First-principles data

compound	symmetry	case	experimental value	theory	volume [Å³/atom]
CuZn3Te4	#215	(110)-plane biaxial strain: -2%	-	LDA	25.9
CaHfSi2O7	#5	-	-	r²SCAN+D3(BJ)	12.2
SrMgZn2Ge2	#164	(0001)-plane biaxial strain: -0.8%	-	r2SCAN	20.6
La2GaTe	Cmcm	-	-	r2SCAN	31.6
antiperovskite Sc3InN	-	-2.4% uniaxial strain parallel to [110]	unstrained Sc3InN (Pm-3m): volume = 17.60 Å³/atom (diffraction)	PBEsol	17.0
Au3Ag4	#71	+1.2% uniaxial strain parallel to [010]	-	PBEsol	16.8
KIrS2	#164	-	-	r2SCAN	20.3
HfNiCu	#107	-	-	WC	14.2
Cs2Na2Mg4SbAs3	#107	(001)-plane biaxial strain: -2.4%	-	WC	29.2
Sr2Ag4AlPbGe2	#5	-	-	r²SCAN+rVV10	22.5
SiSn	Iba2	-	-	LDA	23.4
SrMg4Sc	#216	+2.4% uniaxial strain parallel to [110]	-	PBEsol	26.6